First-principles data

| crystal | space group | case | functional | remark | result | expt. |
|---|---|---|---|---|---|---|
| Sc3Pt2Ga | Immm | - | MACE-MPA-0 (machine-learned potential) | - | highest Γ-point phonon frequency of the simulation cell 269.8 1/cm | - |
| CdSnGeO4 | Pmc21 | - | MACE-MPA-0 (machine-learned potential) | doubtful: it relaxed to a cell whose proportions differ from the given one's by over 8% | formation energy -1.41 eV atom⁻¹ | - |
| Ta10CoRh | I4/mmm | - | HSE | - | electronic DOS in a window of about ±0.4 eV centered on the Fermi energy 0.692 states/eV per atom; highest Γ-point phonon frequency of the simulation cell 193.9 1/cm; mixing enthalpy with respect to P4/mmm Ta5Rh and P4/mmm Ta5Co 6.568 meV atom⁻¹ | - |
| L12 CrNi3 | - | +2% uniaxial strain along [001] | AM05+SOC | - | magnetic moment per atom 0.54 μB/atom | - |
| hexagonal Al4SiC4 | - | +1% uniaxial strain along [1-100] | MS2 | - | calculated VBM–CBM gap 1.23 eV | unstrained Al4SiC4 (hexagonal, P63mc): band gap = 2.4 eV (single crystal, UV-Vis-NIR transmittance) |
| PtRh5 | P-62m | - | GGA-PBEsol | - | bulk resistivity at room temperature 11.4 micro-ohm cm | - |
| Cs2TlPO4 | Imm2 | - | GGA-PBEsol | without LO-TO splitting | maximum zone-center phonon frequency (no LO-TO splitting) 991 1/cm | - |
| WMoRhCu | Pmmm | - | DFT-LDA | - | electronic DOS in a window of about ±0.2 eV centered on the Fermi energy 0.920 states/eV per atom; Fermi velocity averaged over the Fermi surface 3.707 10⁵ m/s | - |